DFT results

When LiH (Fm-3m) is measured, a = 4.085 Å (rock salt, X-ray diffraction). We ran B3LYP on NaCl-type LiH and found that its unit-cell parameter a is 4.003 Å.
Experimentally, Y2C (R-3m) has a band gap of 0 eV (metallic, no gap). When anti-CdCl2-type Y2C is calculated with vdW-DF2, the calculated energy gap is 0.00 eV.
Experiment gives MnPd (Pm-3m) a volume of 15.63 Å³/atom (diffraction). We ran r²SCAN+rVV10 on MnPd intermetallic (space group Pm-3m) and found that its volume per atom is 14.5 Å³ per atom.
When Ti2LiO4 (Fd-3m) is measured, the Debye temperature is 657 K (normal spinel, ceramic, calorimetric, specific heat). When Ti2LiO4 spinel is calculated with r2SCAN, the P-wave velocity is 7.97 km s⁻¹, the shear-wave speed is 4.44 km s⁻¹ and the Debye temperature is 669 K.
We ran r²SCAN+D3 on tetragonal Na3PS4 and found that its highest vibrational frequency at Γ including longitudinal-transverse optical splitting is 566 cm^-1.
In the lab, FeSi (P213) shows a smallest direct gap of 0.08 eV (single crystal, 4.2 K, infrared reflectivity and THz spectroscopy). When ε-FeSi is calculated with HSEsol, the calculated smallest direct band-gap energy E_g,dir is 0.38 eV.
When CuF (copper fluoride) (space group F-43m) is calculated with r²SCAN+D4, the E_f is -0.91 eV/atom.
Experiment gives TaCl3 (Fd-3m) a volume of 41.17 Å³/atom (diffraction). We ran MACE-MPA-0 (a learned potential that was trained on PBE), at its own relaxed structure and not DFT's on TaCl3 (space group C2/m) and found that its volume per atom is 24.1 Å³ per atom.